{"compound": "monoclinic Y3Sc2InN6 (yttrium scandium indium nitride)", "space_group": "C2/m", "system": "(100)-oriented surface, 10.0 Å film", "method": "DFT (r2SCAN)", "electron affinity [eV]": 2.12}
{"compound": "tetragonal intermetallic TiRu3RhAl3", "space_group": "P4mm", "system": "Mo-on-Ti substitution, 1 in 4", "method": "DFT (r2SCAN)", "density of states within about 0.4 eV of the Fermi level [states/eV per atom]": 0.518}
{"compound": "RuB2", "space_group": "Pmmn", "system": "(100) surface, 10.0 Å film", "method": "GAM", "calculated band gap [eV]": 0.00, "observed": "bulk RuB2 (orthorhombic layered, puckered boron honeycomb, Pmmn): band gap 0 eV (metallic, no gap)"}
{"compound": "monoclinic Hf4ZrSTe9", "space_group": "Cm", "system": "two-dimensional structure, 1 layer", "method": "r²SCAN+D3(BJ)-ATM", "work function [eV]": 4.85}
{"compound": "hexagonal intermetallic CrRh3 (0001)", "space_group": "P6_3/mmc", "system": "4.2 Å film", "method": "PET-OMat-S (machine-learned potential)", "surface energy [J/m²]": 2.08}
{"compound": "ordered Mg2In2.5Ga0.5", "system": "thin film exposing the (001) face, about 14 Å thick (on the ordered crystal's own axes), with Al for the outermost In", "method": "DFT (PBEsol)", "mean distance to the nearest neighbour [Å]": 2.867, "height between the outermost atoms [Å]": 11.50, "distance from a replaced site to the nearest atom of the rest of the film [Å]": 2.759}
{"compound": "monoclinic Ag2CdSiSeTe3 (010)", "space_group": "Cm", "system": "4.4 Å film", "method": "TASK", "electron affinity [eV]": 2.70}
{"compound": "tetragonal intermetallic AgAl4", "space_group": "I4/mmm", "method": "r²SCAN+rVV10", "remark": "doubtful", "density of states within about 0.4 eV of the Fermi level [states/eV per atom]": 0.319}
{"compound": "MgNi", "space_group": "P63/mmc", "system": "neutral Ni vacancy, 36-atom cell", "method": "DFT (r2SCAN)", "density of states within about 0.4 eV of the Fermi level [states/eV per atom]": 0.695}
{"compound": "tetragonal Hf2TiGe2 (hafnium titanium germanide)", "space_group": "P4/mbm", "system": "neutral Hf vacancy, 30-atom cell", "method": "vdW-DF3-opt1", "density of states within about 0.4 eV of the Fermi level [states/eV per atom]": 0.811}
{"compound": "Th3P4-type trihafnium tetranitride", "system": "Ti-on-Hf substitution, 1 in 12", "method": "DFT (PBEsol)", "substitution energy [eV]": 0.91}
{"compound": "trigonal LiBaBiCl6 (lithium barium bismuth chloride)", "space_group": "P312", "method": "DFT (PBEsol)", "remark": "doubtful", "hole mass (harmonic mean over directions) [m_e]": 2.643}